DFT results

Formula; Space group; Case; Functional; V/N [Å^3/atom]; experimental value
actinium chloride (AcCl3); No. 176; -; r2SCAN+rVV10; 28.6; volume = 28.74 Å³/atom (diffraction)
LaB2C4; No. 6; -; r2SCAN; 11.4; -
strontium trisulfide (SrS3); No. 44; -; r2SCAN; 27.4; -
B-V2O5; C2/c; -; r2SCAN; 10.2; V2O5 (Pmmn): volume = 12.91 Å³/atom (diffraction)
Rb3Pd2H5; No. 71; -; r2SCAN+rVV10; 17.2; -
Au2P3; No. 12; -; r2SCAN+rVV10; 18.9; volume = 18.77 Å³/atom (diffraction)
chromium sulfide chloride (CrSCl); No. 59; -; r2SCAN+rVV10; 19.9; -
Cs2ScGaBr6; No. 225; -; r2SCAN+rVV10; 34.8; -
CaTeF6; No. 1; -; r2SCAN; 14.9; -
LaYOs4; No. 216; -; r2SCAN; 18.6; -
Ba2Rh3Pt; No. 166; -; r2SCAN; 20.4; -
Ga2TeSe2; No. 9; -; r2SCAN+rVV10; 27.0; Ga2TeSe2 (I41md): volume = 28.26 Å³/atom (diffraction)
ScRu2Si2; No. 139; -; r2SCAN; 15.7; -
CuIrO2; R-3m; -; r2SCAN; 12.2; -
LiCdBi; No. 216; -; r2SCAN; 26.4; -
KNaO; No. 216; -; r2SCAN; 18.1; -
NbS2BrCl; P-1; -; r2SCAN+rVV10; 23.1; -
Ba2MgSi; No. 129; -; r2SCAN; 37.2; -
BaP3; No. 12; -; r2SCAN+rVV10; 24.6; -
manganese monosilicide (MnSi); No. 221; spin-restricted; r2SCAN; 10.6; MnSi (P213): volume = 11.82 Å³/atom (diffraction)
BaCuZnP2; No. 119; -; PBEsol; 19.2; -
La2Th2TlSb3; P4/mmm; -; r2SCAN+rVV10; 33.3; -
HfRh6Si3P; No. 187; -; r2SCAN; 13.9; -
SrZn2Si2; No. 139; -; r2SCAN; 19.0; -